Task: estimate the DFT (PBEsol) result for Mo2SrN2 (R-3m).
Answer: E_f -0.5 eV per atom

Task: estimate the DFT (r2SCAN) result for CuKCl2 (I-42m).
Answer: E_f -1.4 eV per atom

Q: What does DFT (r2SCAN) give for Cu6Ca2As5 (I4/mmm)?
A: The E_f is -0.4 eV per atom.

Task: estimate the DFT (r2SCAN) result for Ti2ZrH3 (R-3m).
Answer: E_f -0.4 eV per atom

Task: estimate the DFT (r2SCAN) result for AuSr2As (Fm-3m).
Answer: E_f -1.1 eV per atom

Q: What does DFT (PBEsol) give for HfH (P42/mmc)?
A: The E_f is -0.5 eV per atom.

Q: What does DFT (r2SCAN) give for Sc3BN (Imm2)?
A: The E_f is -0.9 eV per atom.

Task: estimate the r2SCAN+rVV10 result for Zn2SbBF4 (Pna21).
Answer: E_f -2.0 eV per atom

Task: estimate the DFT (r2SCAN) result for IrScTe6 (R-3).
Answer: E_f -0.4 eV per atom

Task: estimate the r2SCAN+rVV10 result for KNaAs2Te4 (P1).
Answer: E_f -0.4 eV per atom

Q: What does DFT (r2SCAN) give for Na3B7O12 (P-1)?
A: The E_f is -2.5 eV per atom.

Q: What does DFT (r2SCAN) give for PdBa2O2Cl2 (I4/mmm)?
A: The E_f is -2.3 eV per atom.

Task: estimate the r2SCAN+rVV10 result for HfCdTl2Se4 (C2/c).
Answer: E_f -0.9 eV per atom

Q: What does r2SCAN+rVV10 give for K4Po3 (R-3m)?
A: The E_f is -0.9 eV per atom.

In the lab, PdK2F6 (P-3m1) shows a formation enthalpy of -2040 kJ/mol (at 298 K, by solution calorimetry).
Q: What does r2SCAN+rVV10 give for PdK2F6 (P-3m1)?
A: The E_f is -2.4 eV per atom.

Task: estimate the r2SCAN+rVV10 result for tetragonal scheelite VBiO4 (I41/a) (spin-restricted).
Answer: E_f -2.2 eV per atom

Q: What does r2SCAN+rVV10 give for AcCBr (C2/m)?
A: The E_f is -1.3 eV per atom.

Task: estimate the DFT (PBEsol) result for SnCaAs (P4/nmm).
Answer: E_f -0.8 eV per atom

Q: What does r2SCAN+rVV10 give for Bi4O7 (Pnma)?
A: The E_f is -1.2 eV per atom.

Q: What does DFT (r2SCAN) give for Ac2BaO4 (I-42d)?
A: The E_f is -3.3 eV per atom.

Task: estimate the DFT (r2SCAN) result for CsIn(OH)4 (C2).
Answer: E_f -1.4 eV per atom

Task: estimate the DFT (PBE) result for YNi (Cmcm).
Answer: E_f -0.4 eV per atom

Q: What does DFT (r2SCAN) give for ZrPS (P4/nmm)?
A: The E_f is -1.4 eV per atom.

Task: estimate the r2SCAN+rVV10 result for Li3Si2 (R-3m).
Answer: E_f -0.1 eV per atom

Task: estimate the DFT (r2SCAN) result for fergusonite LuNbO4 (C2/c).
Answer: E_f -3.4 eV per atom

Q: What does DFT (r2SCAN) give for ZnMg2 (I4/mmm)?
A: The E_f is 0.0 eV per atom.

Task: estimate the DFT (r2SCAN) result for ZnCa2Si3 (Imm2).
Answer: E_f -0.5 eV per atom

Task: estimate the DFT (r2SCAN) result for NaICl4 (P4/mcc).
Answer: E_f -0.8 eV per atom

Q: What does DFT (r2SCAN) give for Nb6AuCd (Pm-3)?
A: The E_f is 0.0 eV per atom.

Q: What does DFT (PBEsol) give for CdCaBa (I4mm)?
A: The E_f is -0.2 eV per atom.

Q: What does DFT (r2SCAN) give for AuLiNa (Fmmm)?
A: The E_f is -0.3 eV per atom.

Q: What does DFT (r2SCAN) give for CsCl-type TlSm?
A: The E_f is -0.5 eV per atom.